Calculated properties

Experiment gives CuAl (C2/m) a volume of 14.03 Å³/atom (diffraction). CuAl (Cmme) was studied in r²SCAN, where its volume equals 13 Å³ per atom.

Within vdW-DF-cx, CoPt₂Ni (P1̄) is found to have a magnetic moment of 0.8 μB per atom.

SnGeO₃ (R3) was studied in DSH, where its calculated band gap equals 4.2 eV.

HfCuSiP (P4/nmm) was studied in r²SCAN, where its density of states within about 0.2 eV of the Fermi level equals 0.156 states/eV per atom.